{"compound": "Fe2Pt2Co3", "space_group": "I4/mmm, tetragonal", "method": "PBE", "mass density [g cm⁻³]": 12.63, "⟨d_NN⟩ [Å]": 2.559, "a-axis lattice constant [Å]": 2.660, "cell length c [Å]": 25.22, "average distance from the Co site to its 12 nearest neighbors [Å]": 2.574}
{"compound": "Y3Ge6N11", "space_group": "P4bm", "system": "+0.5% biaxial strain in the (001) plane", "method": "PBEsol", "a-axis lattice constant [Å]": 10.28, "cell length c [Å]": 5.094, "mass density [g cm⁻³]": 5.281, "⟨d_NN⟩ [Å]": 1.903, "shortest center-to-vertex distance in the N coordination polyhedron [Å]": 1.781, "maximum first-shell bond length around nitrogen [Å]": 1.868}
{"compound": "YAl5N6", "space_group": "P3m1, trigonal", "method": "PBE", "electron band mass [mₑ]": 0.37}
{"compound": "ZnIn2SiO6", "space_group": "P-6m2, hexagonal", "method": "MACE-MPA-0 (machine-learned potential)", "bulk elastic modulus [GPa]": 85}
{"compound": "SnGe", "space_group": "P6_3mc, hexagonal", "system": "+2.4% uniaxial deformation along [0001]", "method": "PW91", "calculated energy band gap [eV]": 0.00}
{"compound": "iron monosilicide (FeSi)", "space_group": "P2_13, cubic", "system": "in the RuSi lattice", "method": "PET-OMat-S (machine-learned potential)", "lowest zone-center optical phonon frequency (negative if imaginary) [cm^-1]": 157.7}
{"compound": "zinc-blende GaSb", "space_group": "F-43m", "system": "+3% uniaxial strain along [001]", "method": "PBEsol", "atomic volume [A^3/atom]": 28.9}
{"compound": "cobalt(II) iodide (CoI2)", "system": "2D slab", "method": "PBEsol", "average DOS within approximately ±0.2 eV of the Fermi level [states/eV per atom]": 0.810, "spin polarisation of the electronic states near the Fermi level [%]": 99.37, "maximum site-projected spin moment [μB]": 0.869}
{"compound": "HfTi3Si4", "space_group": "Pm, monoclinic", "system": "biaxial ε_∥ = -0.75%, (001) plane", "method": "PBE", "maximum first-shell bond length around titanium [Å]": 2.850, "ε_⊥ (normal to the (001) plane) [%]": 0.664}
{"compound": "W2MoTe6", "system": "2D slab", "method": "PBEsol", "electron affinity [eV]": 3.63}
{"compound": "MgCd3S2Se2", "space_group": "Amm2, orthorhombic", "method": "revPBE+D3(BJ)", "electron band mass [mₑ]": 0.14}
{"compound": "TlGaP2", "space_group": "R3m", "method": "MACE-MPA-0 (machine-learned potential)", "lowest zone-center optical phonon frequency (negative if imaginary) [cm^-1]": 52.40}
{"compound": "platinum (Pt)", "space_group": "Fm-3m, cubic", "method": "PBEsol", "C44 [GPa]": 80.58, "ν_VRH": 0.392, "transverse elastic wave velocity in the polycrystal [km s⁻¹]": 1.777, "Debye temperature derived from elastic moduli [K]": 242.7, "measured": "C44 76.5 GPa (fcc), Poisson's ratio 0.38 (fcc, commercial purity), transverse speed of sound 1.67 km/s (298 K), Debye temperature 225 K (fcc, 298 K)"}
{"compound": "Ca2TiSnO6", "space_group": "P4/mmm, tetragonal", "method": "PBEsol", "C33 [GPa]": 330.4, "C44 [GPa]": 80.63}
{"compound": "bismuth oxyselenide (Bi2O2Se)", "space_group": "I4/mmm, tetragonal", "system": "+4.5% [100]/[001] shear strain", "method": "LDA", "E(ε) − E(0) [meV/atom]": 2.231, "stress in shear [GPa]": 0.903}
{"compound": "Mn6CuAlC2", "space_group": "P4/mmm, tetragonal", "method": "PET-OMat-S (machine-learned potential)", "atomic volume [A^3/atom]": 11.1}